Computed values

Compound	Space group	Case	Method	Remark	Result	measured
BaCaAu2	Fm-3m	(110) surface, 8.0 Å film	MS0	-	calculated E_g 0.0 eV	-
SnB₂O₃F₂	P31m, No. 157	-	hybrid DFT (HSE06)	-	calculated E_g 5.8 eV	band gap 5.1 eV (powder, UV-vis reflectance)
At2Br	-	sheet	optB88-vdW	-	E_vac − E_VBM 6.1 eV	-
SnHfS₄	C2/c, No. 15	2D form, 1 layer	HLE17	-	conduction band minimum below the vacuum level 7.0 eV	-
TiWHf₂O₈	Immm, No. 71	-	DFT (r2SCAN)	-	volume 12 Å^3/atom	-
lanthanum orthovanadate (LaVO₄)	I4₁/a, No. 88	(001) slab, 14.8 Å film	HISS+SOC	-	calculated E_g 5.3 eV	LaVO4 (P21/c): optical gap 3.4 eV (roughly, from a Tauc plot that assumes an indirect gap, at room temperature, by diffuse reflectance, on a polycrystal)
Ni₂PtFe₄Mn (010) surface	Cm, No. 8	5.4 Å film	DFT (PBEsol)	-	mean distance to the closest neighbouring atom 2.340 Å; slab thickness d between the centres of the outermost atoms 4.839 Å; minimum distance between any two atoms 2.246 Å	-
PtZn3	I4/mmm	(100) surface, 3.8 Å film	hybrid DFT (HSE06)	-	work function φ 4.0 eV	-
GaPtSc	P31m, No. 157	-	DFT (r2SCAN)	-	average DOS within approximately ±0.4 eV of the Fermi level 0.550 states/eV per atom	-
cubic perovskite NbBaO₃	Pm3̄m, No. 221	tantalum on the niobium site (Ta_Nb), 1 in 8	HSE12s	doubtful: the k-mesh, or the interpolation on it, may be too coarse	average DOS within approximately ±0.4 eV of the Fermi level 0.246 states/eV per atom	-
PtPdCu2	Fm-3m	-	r2SCAN+SOC	-	enthalpy of formation -0.1 eV atom⁻¹	-
AlNiSc	P31m, No. 157	neutral nickel-site vacancy (V_Ni) (6-fold site), 27-atom cell	r2SCAN+rVV10	-	average DOS within approximately ±0.4 eV of the Fermi level 0.609 states/eV per atom	-
Al₂Pd₇Sr₃	R3̄m, No. 166	-	r2SCAN+SOC	-	volume 19 Å^3/atom	-
PtRu	P6̄m2, No. 187	-	DFT (r2SCAN)	-	volume 14 Å^3/atom	-
Zn₃TeS₂	Cmc2₁, No. 36	-	Stillinger-Weber (force field)	-	polycrystalline transverse sound velocity 2.722 km/s; Debye temperature (elastic) 320.4 K	-
Al₃ZnEu	F222, No. 22	-	DFT (r2SCAN)	-	bulk modulus B 62 GPa	-